- Ga₅BN₆ (No. 156): GAM conduction-band effective mass 0.22 m_e
- Ti₃FeIrGa₃ (No. 174): PBEsol+DMFT largest lasting magnetic moment of any d shell in the paramagnetic regime 0.139 μB, highest instantaneous on-site magnetic moment of the d electrons 1.707 μB, QP mass enhancement 1.139
- RbCdIrBr₄Cl₂ (No. 5), +1.2% (100) biaxial strain: r2SCAN V/N 33.4 Å3/atom
- Ba₂SrCaO₄ (No. 10), [100]–[010] shear strain: +1.8%: HSE06 theoretical direct band gap 3.609 eV
- SnGe₅C₂ (No. 35), at a pressure of 8 GPa: PET-OMat-S (machine-learned potential) (remark: doubtful: it relaxed to a cell whose proportions differ from the given one's by over 8%; without LO-TO splitting) highest-frequency Γ mode without LO–TO splitting 555 cm-1
- Si₂CSn (No. 42), +1.5% (010) biaxial strain: r2SCAN lowest zone-centre optic mode frequency (negative when imaginary) 135.6 cm-1
- ZrCr2SiC4 (P3m1): HSE06 lowest zone-centre optic mode frequency (negative when imaginary) 88.72 cm-1
- NaLiAg₂HfS₄ (No. 111), +2% (001) biaxial strain: GW (G0W0@r2SCAN) theoretical direct band gap 3.807 eV
- La₈AgAuAl₂ (No. 139): HSE06 density of states within about 0.4 eV of the Fermi energy 0.770 states/eV per atom, isotropic shear modulus μ (Hill approximation) 22.25 GPa, E_VRH 54.78 GPa, Poisson's ratio (Voigt–Reuss–Hill average) 0.231, polycrystalline longitudinal sound velocity 3.103 km s⁻¹, isotropic aggregate VS 1.835 km s⁻¹
- HfYB₄ (No. 47): LDA density of states within about 0.2 eV of the Fermi energy 0.200 states/eV per atom
- GaIn₄As₃P₂ (No. 160), at a pressure of 2 GPa: r2SCAN a-axis length 4.156 Å, cell length c 51.14 Å, volumetric mass density 5.312 g/cc, average nearest-neighbor distance 2.523 Å, smallest first-neighbour distance of gallium 2.429 Å, distance from Ga to its farthest first-shell neighbor 2.488 Å
- L10 VPt, +1% (001) biaxial strain: PBEsol (remark: without LO-TO splitting) highest-frequency Γ mode without LO–TO splitting 225 cm-1
- VSnS₂Se₂ (No. 164), under biaxial strain of +2% in the (0001) plane, other dimensions fixed: rVV10 density of states within about 0.2 eV of the Fermi energy 0.405 states/eV per atom, DOS spin polarization near EF 79.92 %, largest single-site spin moment (m_max) 1.269 μB, E_strained − E_unstrained 7.924 meV/atom, half-trace of the in-plane stress tensor (compression negative) 2.599 GPa
- VHf₂NbC₄ (No. 65): PBEsol (remark: without LO-TO splitting) highest-frequency Γ mode without LO–TO splitting 766 cm-1
- KScSe₂ (No. 166): WC+SOC theoretical direct band gap 1.780 eV
- CdHgZn₃Se₅ (No. 44): r2SCAN hole effective mass (harmonic mean over directions) 0.218 m_e
- Rb₂SrSnPbSe₄ (No. 8): r2SCAN (remark: doubtful) mean electronic dielectric constant ε∞ 5.791, direction-averaged n(0) 2.406
- SrLa2SnO6 (R-3), -4.5% uniaxial strain along [11-20], other dimensions held: r2SCAN average nearest-neighbor distance 2.134 Å, smallest first-neighbour distance of strontium 2.373 Å, distance from Sr to its farthest first-shell neighbor 2.430 Å
- OsInO₄ (No. 14): r2SCAN (remark: doubtful: the cells may be in different spin or electronic states, so their differences needn't come from the stated change) density of states within about 0.4 eV of the Fermi energy 0.294 states/eV per atom, highest zone-center phonon frequency of the computed cell 735.0 cm-1
- RbKCaSnO₄ (No. 10), -1.5% (001) biaxial strain: PBEsol+D3 E_strained − E_unstrained 4.408 meV/atom, half-trace of the in-plane stress tensor (compression negative) -3.240 GPa
- KIF₆ (No. 148): r2SCAN volumetric mass density 3.724 g/cc, average nearest-neighbor distance 2.106 Å, a-axis length 7.552 Å, cell length c 7.582 Å, average nearest-neighbor distance at the 12-coordinate K site 2.945 Å
- AlBAs2 (P-4m2), +0.5% biaxial strain in the (001) plane: TM theoretical direct band gap 0.688 eV
- Zr₂NbMoC₃ (No. 160), fixed Ta₂NbMoC₃ cell: r2SCAN+D3(BJ)+SOC density of states within about 0.2 eV of the Fermi energy 0.400 states/eV per atom
- Pd₂CuIn (No. 139): PET-OMat-S (machine-learned potential) V/N 15.7 Å3/atom
- α-Zr (No. 194): BLYP V/N 24.2 Å3/atom [measured: volume = 23.28 Å³/atom (diffraction)]
- MgSc₂In (No. 63): optB88-vdW formation energy from the elements -0.31 eV atom⁻¹
- SrInSnH (P3m1): RPA@r2SCAN formation energy from the elements -0.42 eV atom⁻¹
- CdBiP (No. 5): PBEsol lowest zone-centre optic mode frequency (negative when imaginary) 34.54 cm-1
- NiAs-type MgTe (P63/mmc), +1.5% biaxial strain in the (11-20) plane: PBEsol static dielectric constant κ 20.5 [measured: unstrained MgTe (β, wurtzite, P63mc): static permittivity = 6.1]
- TlZnInI2Br4 (C2): r2SCAN+D3(BJ)-ATM static dielectric constant κ 12.0
- Zr₂GeN (No. 194): r2SCAN density of states within about 0.2 eV of the Fermi energy 0.398 states/eV per atom
- Ta₂CoAl₃ (No. 166), at a pressure of 10 GPa: PBEsol resistivity ρ at 300 K 30.3 micro-ohm cm